In substituting for Sr in SrCu2O2 (space group I41/amd) (1 in 6) was studied in DFT (r2SCAN), where its lattice constant a equals 5.519 Å, its lattice constant c equals 9.647 Å, its mean distance from the doped site to its 6 nearest neighbours equals 2.826 Å and its change in volume per atom equals 0.661 %. Within DFT (r2SCAN), Hf6InSb (space group Pm-3) is found to have a lattice constant a of 5.558 Å. Within hybrid DFT (HSE06), a Zn atom occupying a Ni lattice site in Y2CoNiO6 (space group R-3) (site fraction 1/4) is found to have a lattice constant a of 5.403 Å, a lattice constant c of 12.56 Å, a mean distance from the doped site to its 6 nearest neighbours of 2.041 Å and a change in volume per atom of 0.592 %. A Sn atom occupying an Al lattice site (site 3 of 4) in Ga2Al4P5As (space group Cm) (site fraction 1/12) was studied in DFT (r2SCAN), where its lattice constant a equals 12.95 Å, its lattice constant b equals 3.904 Å, its lattice constant c equals 11.01 Å, its mean distance from the doped site to its 4 nearest neighbours equals 2.540 Å and its change in volume per atom equals 1.074 %. Within DFT (r2SCAN), WO3 (space group Pm-3m) is found to have a lattice constant a of 3.808 Å. Experimentally, WO3 (Pm-3m) has a = 3.772 Å (powder). V3P (space group I-4) was studied in DFT (r2SCAN), where its lattice constant a equals 9.306 Å, its lattice constant c equals 4.703 Å, its density equals 5.995 g/cm³, its mean distance to the nearest neighbour equals 2.350 Å and its shortest distance between two atoms equals 2.307 Å. A Si atom occupying a Ge lattice site in K2MgGeS4 (space group C2) (site fraction 1/4) was studied in DFT (PBEsol), where its lattice constant a equals 9.678 Å, its lattice constant b equals 8.312 Å, its lattice constant c equals 7.005 Å, its mean distance from the doped site to its 4 nearest neighbours equals 2.142 Å and its change in volume per atom equals -0.599 %. A substitutional Re impurity in cobalt (space group Fm-3m) (site fraction 1/27) was studied in DFT (PBEsol), where its lattice constant a equals 3.478 Å, its mean distance from the doped site to its 12 nearest neighbours equals 2.480 Å and its change in volume per atom equals 0.931 %. A F atom occupying an O lattice site in cupric oxide (space group P42/mmc) (F doping level: 5%) was studied in DFT (r2SCAN), where its lattice constant a equals 2.901 Å, its lattice constant c equals 5.146 Å, its mean distance from the doped site to its 4 nearest neighbours equals 2.062 Å and its change in volume per atom equals 0.879 %. Ni13Cu3 (space group Amm2) was studied in DFT (r2SCAN), where its lattice constant a equals 6.974 Å, its lattice constant b equals 6.985 Å and its lattice constant c equals 7.007 Å. Within DFT (PBEsol), a 2D form of TaMn2S6 is found to have a lattice constant a of 3.277 Å, a lattice constant b of 16.72 Å and a height between the outermost atoms of 3.017 Å. Within DFT (r2SCAN), P substituting for As (next to 4 Ti) in Ba2Ti2Fe2As4O (space group Fmmm) (1 in 12) is found to have a lattice constant a of 5.656 Å, a lattice constant b of 5.660 Å, a lattice constant c of 27.01 Å, a mean distance from the doped site to its 4 nearest neighbours of 2.594 Å and a change in volume per atom of -0.533 %. Within DFT (PBEsol), a (110) film of ThAu2In (about 12 Å thick) is found to have a lattice constant a of 5.001 Å, a lattice constant b of 7.073 Å, a mean distance to the nearest neighbour of 3.007 Å and a height between the outermost atoms of 10.27 Å. Within r2SCAN+rVV10, germanium diiodide (space group R-3m) is found to have a lattice constant a of 4.222 Å and a lattice constant c of 62.15 Å. Within DFT (r2SCAN), Y6Co2Zn (space group Immm) is found to have a lattice constant a of 9.277 Å, a lattice constant b of 9.631 Å and a lattice constant c of 9.809 Å. Within DFT (r2SCAN), HfPdSi (space group Pnma) is found to have a lattice constant a of 6.578 Å, a lattice constant b of 3.864 Å and a lattice constant c of 7.564 Å. In the lab, it shows a = 6.57, b = 3.874, c = 7.565 Å (diffraction, on the paper's own axes).